Simulation summary

crystal	space group	method	result	experiment
KAgTiF7	P21	r2SCAN+U	volume 15.0 A^3/atom	-
LuTa4B5	Cmcm	PBE	volume 12.4 A^3/atom	-
AlSeCl	Pnnm, no. 58	G0W0 with the Bethe-Salpeter equation (from r2SCAN)	computed optical band gap (G0W0-BSE) 5.29 eV; lowest direct excitonic transition energy from G₀W₀ and the Bethe–Salpeter equation 5.36 eV; computed binding energy of the exciton associated with the optical gap 0.52 eV	-
MgMn2Sb2	P-3m1	r²SCAN	maximum on-site magnetic moment 4.20 μB	-
Ca2ThI6	P3m1, no. 156	r2SCAN+rVV10	computed energy gap 0.41 eV	-
cesium silver bismuth chloride	P-3m1, no. 164	r2SCAN+rVV10	volume 30.5 A^3/atom	Cs2AgBiCl6 (Fm-3m): volume = 31.43 Å³/atom (293 K, diffraction)
CsCuF4	I4/mcm, no. 140	r²SCAN	heat of formation -2.20 eV/atom	-
ordered Sr1.25Ca0.75Si	Pm, no. 6	HSE06	computed lowest direct bandgap 0.83 eV	-